First-principles data

YMgCu (space group P-62m) by DFT (r2SCAN) → bulk modulus B 63 GPa
CrZr₂NbN₄ (space group P4/mmm) by DFT (r2SCAN) → density ρ 7.12 g/cm³, formation energy with respect to competing phases 104 meV atom⁻¹, E_coh per atom 6.47 eV atom⁻¹, DOS at EF 0.37 per eV per atom
CePdSn (space group Pnma) by DFT (r2SCAN) → largest site-resolved magnetic moment 0.97 μ_B, magnetic polarization J 0.00 T, abs(P(EF)) 0.0 %, E(lowest non-FM order) − E(FM) -5 meV per magnetic atom
FeWO4 (space group P2/c) by DFT (PBE) → cell volume per atom 12.5 Å³ per atom [measured: volume 11.31 Å³/atom (diffraction)]